Simulation summary

compound; symmetry; system; method; calculated direct gap Eg,dir [eV]; expt.
monoclinic Sn2GeSi3N8; Pm; -3% equibiaxial strain in (001), other strain components zero; GGA-PBEsol; 2.007; -
Ba2YTaO6; P4/mmm; -; GGA-PBE; 2.495; Ba2YTaO6 (Fm-3m): band gap = 4.6 eV (powder, diffuse reflectance)
tetragonal Pb2HfTiO6; I4mm; at a pressure of 5 GPa; SCAN; 3.042; -
tetragonal ZrTi3O8; P-4m2; -; r²SCAN; 2.573; -
MgCdZn4O6; P3m1; +1.5% uniaxial strain along [1-100]; GGA-PBEsol; 0.282; -
cubic ScN (scandium nitride); Fm-3m; in the TbN lattice; GGA-PBE; 1.144; unstrained ScN (rock-salt, Fm-3m): smallest direct gap = 2.1 eV
monoclinic SiGe5N8; Cc; -; LDA; 2.792; -
cubic Mg4Al6O12S; I-43m; in the Cd4Al6O12S lattice; r²SCAN; 3.690; -
rhombohedral CdZnSn2O6; R3; +2.25% [0001] uniaxial strain; GGA-PBEsol; 1.321; -
CdI2-type hafnium diselenide; -; (0001) plane strained biaxially by +1%; HSE06@PBE; 2.234; unstrained HfSe2 (1T, P-3m1): smallest direct gap = 2.02 eV (reflectivity)
cubic CsPbBr3; Pm-3m; at 1 GPa; GGA-PBEsol; 1.520; -
orthorhombic ScNbN2O; Cmmm; -1% [010] uniaxial strain; HSEsol; 2.523; -